Calculated properties

| Formula | Symmetry | Case | Method | Remark | Result | measured |
|---|---|---|---|---|---|---|
| trigonal Bi4CdTe7 | No. 164 | - | r2SCAN+rVV10 | - | volume per atom 34 A^3/atom | - |
| tetragonal lithium metaborate | No. 122 | - | G0W0 from r2SCAN | - | minimum over k of Ec(k) − Ev(k) in r2SCAN-based G0W0 10.92 eV; direct QP gap minus fundamental QP gap (G_0W_0 from r2SCAN) 0.09 eV | LiBO2 (P21/c): optical gap 7.56 eV (vacuum-UV transmission cutoff) |
| Cu2Ga2Te3S | Cm | - | r2SCAN+rVV10 | - | crystallographic density Dx 5.73 g/cm3; E_compound − E_competing phases 53 meV/atom; atomization energy per atom 3.48 eV/atom | - |
| hexagonal Mg2AuZn3 | No. 194 | - | DFT-r2SCAN | - | theoretical bandgap energy 0.0 eV | - |
| monoclinic Pb4SeBr6 | No. 8 | - | r2SCAN+rVV10 | - | volume per atom 31 A^3/atom | - |
| trigonal Ca2Tl2N | No. 164 | wavelength: 633, thickness: 10 | r2SCAN+rVV10 | - | lowest of the three principal plasma energies 0.34 eV; R(633 nm) 59 %; localized surface plasmon resonance quality factor −ε1/ε2 at 633 nm 0.00; lightness in CIE L*a*b* colour space 81; colour coordinate a* -3; CIE 1976 colour parameter b* 1 | - |
| NaCl-type cesium hydride | - | - | DFT-r2SCAN | - | formation energy from the elements -0.3 eV/atom | formation enthalpy -56 kJ/mol |
| orthorhombic trisodium phosphate | No. 62 | - | r2SCAN+rVV10 | without LO-TO splitting | maximum zone-center phonon frequency (no LO-TO splitting) 1105 cm-1 | - |
| trigonal barium zincate | No. 152 | - | at 0 K, r2SCAN+rVV10 | - | largest clamped electro-optic coefficient 4.00 pm/V; maximum clamped electro-optic figure of merit n³r 30.5 pm/V; max. n³r^S/ε (ε parallel to the field) 2.40 pm/V | - |
| SrPd9P5 | P63/mmc | - | DFT-r2SCAN | - | formation energy from the elements -0.6 eV/atom | - |
| anti-Ruddlesden-Popper Ba4Sb2O | No. 139 | - | r2SCAN+rVV10 | - | theoretical direct gap Eg^dir 0.91 eV | - |
| orthorhombic KTh2Se6 | No. 71 | - | r2SCAN+rVV10, for the best-conducting or the mean polarisation | - | photon energy for an interband contribution of 1 to the imaginary permittivity (light polarized along the best-conducting direction or polarization-averaged) 1.48 eV; first plasmon energy Ep (best-conducting or mean polarisation) 14.71 eV | - |
| tetragonal Mg2Ir3Ge | No. 123 | - | DFT-r2SCAN | - | volume per atom 14 A^3/atom | - |
| Ca3Bi2Ti3O12 | Ia-3d | - | DFT-r2SCAN | without LO-TO splitting | maximum zone-center phonon frequency (no LO-TO splitting) 797 cm-1 | - |
| trigonal TlTiS2 | No. 164 | - | linear response in r2SCAN | - | λ 0.68 | - |
| rhombohedral TiTa2C2 | No. 166 | - | phonons alone in r2SCAN, at 300 K | - | r2SCAN electron mean free path at 300 K 17.3 nm | - |